First-principles data

Calculations on beta-Nb2N with r2SCAN yield a volume of 13 Å³/atom.
With rVV10, we obtain for ZrMo2Se8 (P-3m1) an energy of formation of -0.3 eV/atom.
With SevenNet-0+D3(BJ) (machine-learned potential), we obtain for PbCd3S4 (I-42m) a bulk modulus of 50 GPa.
In experiments on unstrained CaWO4 (scheelite, I41/a), the refractive index is 1.918 (at 589 nm). With HSE06+BSE, we obtain for CaWO4 (P2/c) (+1.6% equibiaxial strain in (100)) a binding energy of the lowest direct exciton of 1.351 eV, an energy of the lowest bright exciton of 3.681 eV and a refractive index at 589 nm with excitons of 2.114.
With PBEsol, we obtain for chalcopyrite CuBSe2 (I-42d) (-4.5% equibiaxial strain in (100)) an energy relative to the unstrained cell of 32.49 meV/atom and a mean in-plane stress, positive in tension of -7.152 GPa.
Calculations on In6N5As (P31m) with r2SCAN0 yield a calculated band gap of 1.2 eV.
Calculations on ZrNbMoN3 (P6322) with PBEsol yield a lowest optical phonon at the zone centre (negative if imaginary) of 147.4 cm⁻¹, a resistivity from phonons at 300 K (in the basal plane) of 39.11 μΩ cm, a resistivity from phonons at 300 K (along c) of 44.58 μΩ cm, an electron-phonon coupling constant λ of 0.465 and an electrons' mean free path at 300 K of 5.987 nm.
Calculations on Sc4In2YN7 (R3m) with PBEsol yield a volume of 12 Å³/atom.
With PBEsol, we obtain for In3GaAl2As6 (P-4m2) a hole mass (harmonic mean over directions) of 0.071 m_e, a shear modulus (Hill average) of 32.55 GPa, a Young's modulus (Hill average) of 83.31 GPa, an elastic constant C11 of 113.6 GPa and an elastic constant C12 of 27.62 GPa.
With r2SCAN+D3(BJ), we obtain for Hf2TiSe3Te3 (P3m1) (at 2 GPa) (remark: without LO-TO splitting) a top optical phonon of 281 cm-1.
Calculations on Sc2ZrN3 (P-3m1) with PBEsol yield a bulk modulus of 231 GPa.
Calculations on HfTaCd (P4/nmm) with MACE-MPA-0 (machine-learned potential) (remark: doubtful: it relaxed to a cell whose proportions differ from the given one's by over 8%) yield a volume of 21 Å³/atom.
Experiment gives GaTe (layered, C2/m) a band gap of 1.66 eV (300 K). Calculations on GaTe (Fmm2) with HSE12 yield a calculated band gap of 1.2 eV.
With PET-OMat-S (machine-learned potential), we obtain for Mg2Sn3S5 (R-3m) a volume of 22 Å³/atom.
With WC, we obtain for Ba2Sr2ZnAu (P-4m2) a calculated band gap of 0.0 eV.
Calculations on ZnCd2C3N6 (C2/m) (+1% equibiaxial strain in (010)) with r2SCAN+D3(BJ)-ATM yield a volume of 12 Å³/atom.
Calculations on ZrNiAl-type LaPdSn (under uniaxial strain of +4.5% in the [11-20] direction) with PBEsol yield a density of states within about 0.2 eV of the Fermi level of 0.286 states/eV per atom, an energy relative to the unstrained cell of 13.21 meV/atom and a uniaxial stress, positive in tension of 4.006 GPa.
Measurements on NiSi2 (Fm-3m) find a volume of 13.17 Å³/atom (diffraction). Calculations on fluorite-type NiSi2 with HISS yield a volume of 13 Å³/atom.
With HSE06, we obtain for IrPt2Ni (Pmmm) a calculated band gap of 0.0 eV.
With PBEsol, we obtain for Cd5S2Se2Te (R3m) a lowest optical phonon at the zone centre (negative if imaginary) of 39.08 cm⁻¹.
Calculations on Cs2KAg3C6 (C2/m) with r2SCAN yield a static permittivity of 7.
With HSE06, we obtain for PbSi4C (Imm2) a density of states within about 0.2 eV of the Fermi level of 0.228 states/eV per atom.
Calculations on Na4GaCl5 (C2/m) with r2SCAN+rVV10 yield an energy of formation of -1.8 eV/atom.
With r2SCAN, we obtain for Co2Ga2Ge (P-3m1) (remark: without LO-TO splitting) a top optical phonon of 283 cm-1.